{"formula": "WRu7", "sg": "P-6m2, no. 187", "xc": "r²SCAN", "pressure coefficient dω/dp of the highest optical phonon [cm-1/GPa]": 2.0, "Grüneisen parameter γ_i of the highest-wavenumber mode": 2.78, "γ_min for phonon modes with ω ≥ 50 cm-1": 1.9, "K_0 [GPa]": 334}
{"formula": "SrRh4Si3", "sg": "P4/mmm, no. 123", "xc": "r²SCAN", "pressure coefficient dω/dp of the highest optical phonon [cm-1/GPa]": 2.8, "Grüneisen parameter γ_i of the highest-wavenumber mode": 0.71, "γ_min for phonon modes with ω ≥ 50 cm-1": 0.61, "K_0 [GPa]": 96}
{"formula": "Y2IrO6", "sg": "P21/c", "xc": "r²SCAN", "pressure coefficient dω/dp of the highest optical phonon [cm-1/GPa]": 2.1, "Grüneisen parameter γ_i of the highest-wavenumber mode": 0.15, "K_0 [GPa]": 49}
{"formula": "wurtzite-derived magnesium germanium nitride", "xc": "r²SCAN", "pressure coefficient dω/dp of the highest optical phonon [cm-1/GPa]": 5.1, "Grüneisen parameter γ_i of the highest-wavenumber mode": 1.05, "γ_min for phonon modes with ω ≥ 50 cm-1": -0.2, "K_0 [GPa]": 162}
{"formula": "GdCu2O4", "sg": "C2/c, no. 15", "xc": "r²SCAN", "pressure coefficient dω/dp of the highest optical phonon [cm-1/GPa]": 4.2, "Grüneisen parameter γ_i of the highest-wavenumber mode": 1.10, "γ_min for phonon modes with ω ≥ 50 cm-1": 0.1, "K_0 [GPa]": 167}
{"formula": "Y3Cu4Si4", "sg": "Immm", "xc": "r²SCAN", "pressure coefficient dω/dp of the highest optical phonon [cm-1/GPa]": 4.5, "Grüneisen parameter γ_i of the highest-wavenumber mode": 1.27, "γ_min for phonon modes with ω ≥ 50 cm-1": 1.27, "K_0 [GPa]": 114}
{"formula": "barium hexathiodiphosphate(IV)", "sg": "P21/c, no. 14", "xc": "r²SCAN+rVV10", "pressure coefficient dω/dp of the highest optical phonon [cm-1/GPa]": 4.2, "Grüneisen parameter γ_i of the highest-wavenumber mode": 0.18, "γ_min for phonon modes with ω ≥ 50 cm-1": -0.6, "K_0 [GPa]": 26}
{"formula": "antifluorite dimagnesium germanide", "sg": "Fm-3m, no. 225", "xc": "r²SCAN", "pressure coefficient dω/dp of the highest optical phonon [cm-1/GPa]": 6.1, "Grüneisen parameter γ_i of the highest-wavenumber mode": 1.30, "γ_min for phonon modes with ω ≥ 50 cm-1": 1.3, "K_0 [GPa]": 56, "measured": "bulk modulus 54.6 GPa (Voigt average from measured stiffnesses)"}
{"formula": "BaY2O2", "sg": "I4/mmm, no. 139", "xc": "r²SCAN+rVV10", "pressure coefficient dω/dp of the highest optical phonon [cm-1/GPa]": 11.8, "Grüneisen parameter γ_i of the highest-wavenumber mode": 0.82, "γ_min for phonon modes with ω ≥ 50 cm-1": 0.15, "K_0 [GPa]": 35}
{"formula": "Hf6Co7Al16", "sg": "Fm-3m, no. 225", "xc": "r²SCAN", "pressure coefficient dω/dp of the highest optical phonon [cm-1/GPa]": 4.5, "Grüneisen parameter γ_i of the highest-wavenumber mode": 1.56, "γ_min for phonon modes with ω ≥ 50 cm-1": 0.8, "K_0 [GPa]": 143}
{"formula": "BaCr2(P2O7)2", "sg": "P-1, no. 2", "xc": "r²SCAN+U", "pressure coefficient dω/dp of the highest optical phonon [cm-1/GPa]": 2.4, "Grüneisen parameter γ_i of the highest-wavenumber mode": 0.12, "γ_min for phonon modes with ω ≥ 50 cm-1": 0.12, "K_0 [GPa]": 60}
{"formula": "Ba2Y(CO3)2F3", "sg": "Pbcn, no. 60", "xc": "r²SCAN", "pressure coefficient dω/dp of the highest optical phonon [cm-1/GPa]": 6.4, "Grüneisen parameter γ_i of the highest-wavenumber mode": 0.30, "γ_min for phonon modes with ω ≥ 50 cm-1": -0.7, "K_0 [GPa]": 74}
{"formula": "Sr2NiO4", "sg": "Fd-3m", "xc": "r²SCAN+U", "pressure coefficient dω/dp of the highest optical phonon [cm-1/GPa]": 8.9, "Grüneisen parameter γ_i of the highest-wavenumber mode": 1.59, "γ_min for phonon modes with ω ≥ 50 cm-1": 0.75, "K_0 [GPa]": 103}
{"formula": "ScNi4As2", "sg": "P42/mnm, no. 136", "xc": "r²SCAN", "pressure coefficient dω/dp of the highest optical phonon [cm-1/GPa]": 3.9, "Grüneisen parameter γ_i of the highest-wavenumber mode": 2.19, "γ_min for phonon modes with ω ≥ 50 cm-1": 1.0, "K_0 [GPa]": 168}
{"formula": "bismuth oxysulphide", "sg": "I4/mmm, no. 139", "xc": "r²SCAN", "pressure coefficient dω/dp of the highest optical phonon [cm-1/GPa]": 5.9, "Grüneisen parameter γ_i of the highest-wavenumber mode": 1.17, "γ_min for phonon modes with ω ≥ 50 cm-1": 0.75, "K_0 [GPa]": 91}
{"formula": "YRu2Ge2", "sg": "I4/mmm, no. 139", "xc": "r²SCAN", "pressure coefficient dω/dp of the highest optical phonon [cm-1/GPa]": 2.7, "Grüneisen parameter γ_i of the highest-wavenumber mode": 1.36, "γ_min for phonon modes with ω ≥ 50 cm-1": 0.5, "K_0 [GPa]": 146}
{"formula": "Cs2CoF6", "sg": "Fm-3m", "xc": "r²SCAN+U", "remark": "In frozen waves, with the same functional and other k-points, the mode nearest to the one at 244 cm⁻¹ lies at 230, so that frequency is doubtful", "pressure coefficient dω/dp of the highest optical phonon [cm-1/GPa]": 3.5, "Grüneisen parameter γ_i of the highest-wavenumber mode": 0.11, "γ_min for phonon modes with ω ≥ 50 cm-1": 0.1, "K_0 [GPa]": 19}
{"formula": "BiOS", "sg": "I4/mmm, no. 139", "xc": "r²SCAN+rVV10", "pressure coefficient dω/dp of the highest optical phonon [cm-1/GPa]": 6.1, "Grüneisen parameter γ_i of the highest-wavenumber mode": 0.97, "γ_min for phonon modes with ω ≥ 50 cm-1": 0.7, "K_0 [GPa]": 82}
{"formula": "half-Heusler ErAuPb", "xc": "r²SCAN", "pressure coefficient dω/dp of the highest optical phonon [cm-1/GPa]": 3.0, "Grüneisen parameter γ_i of the highest-wavenumber mode": 2.10, "γ_min for phonon modes with ω ≥ 50 cm-1": 1.9, "K_0 [GPa]": 84}
{"formula": "In5Bi3", "sg": "I4/mcm, no. 140", "xc": "r²SCAN+rVV10", "pressure coefficient dω/dp of the highest optical phonon [cm-1/GPa]": 5.8, "Grüneisen parameter γ_i of the highest-wavenumber mode": 2.60, "γ_min for phonon modes with ω ≥ 50 cm-1": 2.2, "K_0 [GPa]": 47}
{"formula": "kappa-aluminium trifluoride", "xc": "r²SCAN", "pressure coefficient dω/dp of the highest optical phonon [cm-1/GPa]": 9.2, "Grüneisen parameter γ_i of the highest-wavenumber mode": 1.43, "γ_min for phonon modes with ω ≥ 50 cm-1": -1.9, "K_0 [GPa]": 119, "measured": "AlF3 (R-3c): bulk modulus 53.06 GPa (powder, 295 K, diamond-anvil X-ray diffraction)"}
{"formula": "Pt3CrO8", "sg": "P63mc", "xc": "r²SCAN", "pressure coefficient dω/dp of the highest optical phonon [cm-1/GPa]": 3.0, "Grüneisen parameter γ_i of the highest-wavenumber mode": 0.64, "γ_min for phonon modes with ω ≥ 50 cm-1": -0.21, "K_0 [GPa]": 136}
{"formula": "brannerite-type CuV2O6", "sg": "C2/m", "xc": "r²SCAN", "pressure coefficient dω/dp of the highest optical phonon [cm-1/GPa]": -12.4, "Grüneisen parameter γ_i of the highest-wavenumber mode": -0.35, "K_0 [GPa]": 26}
{"formula": "silver(II) hexafluoroantimonate", "sg": "P-1, no. 2", "xc": "r²SCAN+rVV10", "pressure coefficient dω/dp of the highest optical phonon [cm-1/GPa]": 3.5, "Grüneisen parameter γ_i of the highest-wavenumber mode": 0.12, "γ_min for phonon modes with ω ≥ 50 cm-1": 0.04, "K_0 [GPa]": 23}
{"formula": "SrPtIn2", "sg": "Cmcm, no. 63", "xc": "r²SCAN", "pressure coefficient dω/dp of the highest optical phonon [cm-1/GPa]": 4.7, "Grüneisen parameter γ_i of the highest-wavenumber mode": 1.70, "γ_min for phonon modes with ω ≥ 50 cm-1": 0.8, "K_0 [GPa]": 57}
{"formula": "stannite Ag2CdGeSe4", "xc": "r²SCAN+rVV10", "pressure coefficient dω/dp of the highest optical phonon [cm-1/GPa]": 5.9, "Grüneisen parameter γ_i of the highest-wavenumber mode": 1.23, "γ_min for phonon modes with ω ≥ 50 cm-1": -0.6, "K_0 [GPa]": 56}
{"formula": "tetragonal molybdenum(IV) oxide", "xc": "r²SCAN+U", "pressure coefficient dω/dp of the highest optical phonon [cm-1/GPa]": 5.8, "Grüneisen parameter γ_i of the highest-wavenumber mode": 2.43, "γ_min for phonon modes with ω ≥ 50 cm-1": -4.6, "K_0 [GPa]": 242}
{"formula": "YRh3Si2", "sg": "Imma, no. 74", "xc": "r²SCAN", "pressure coefficient dω/dp of the highest optical phonon [cm-1/GPa]": 4.0, "Grüneisen parameter γ_i of the highest-wavenumber mode": 1.69, "γ_min for phonon modes with ω ≥ 50 cm-1": 0.3, "K_0 [GPa]": 186}
{"formula": "barium cuprate", "sg": "Cmcm, no. 63", "xc": "r²SCAN", "pressure coefficient dω/dp of the highest optical phonon [cm-1/GPa]": 4.3, "Grüneisen parameter γ_i of the highest-wavenumber mode": 0.62, "γ_min for phonon modes with ω ≥ 50 cm-1": -2.0, "K_0 [GPa]": 84, "measured": "BaCuO2 (Im-3m): bulk modulus 114 GPa"}
{"formula": "In2Se2S", "sg": "I41md", "xc": "r²SCAN+rVV10", "pressure coefficient dω/dp of the highest optical phonon [cm-1/GPa]": 1.2, "Grüneisen parameter γ_i of the highest-wavenumber mode": 0.07, "γ_min for phonon modes with ω ≥ 50 cm-1": -0.4, "K_0 [GPa]": 20}
{"formula": "La3Te4", "sg": "I-43d", "xc": "r²SCAN+rVV10", "pressure coefficient dω/dp of the highest optical phonon [cm-1/GPa]": 4.6, "Grüneisen parameter γ_i of the highest-wavenumber mode": 2.00, "γ_min for phonon modes with ω ≥ 50 cm-1": 0.9, "K_0 [GPa]": 56, "measured": "bulk modulus 50 GPa (experimental value quoted in Table 1)"}
{"formula": "YIrO4", "sg": "P21/c, no. 14", "xc": "r²SCAN", "pressure coefficient dω/dp of the highest optical phonon [cm-1/GPa]": 4.4, "Grüneisen parameter γ_i of the highest-wavenumber mode": 1.04, "γ_min for phonon modes with ω ≥ 50 cm-1": -0.8, "K_0 [GPa]": 169}